Simulation summary

LTO La2CuO4 by r2SCAN meta-GGA => magnetic moment 0.00 μB/atom
Ba26YO26N (Fm-3m) by r²SCAN0 => magnetic moment 0.00 μB/atom
triclinic Cs2WO(O2)F4 (P1, #1) by r²SCAN+rVV10 => magnetic moment 0.00 μB/atom
L21 Ni2MnSn by r2SCAN meta-GGA => magnetic moment 1.11 μB/atom; vs measured: saturation moment per atom 0.97 μB (low-temperature magnetization)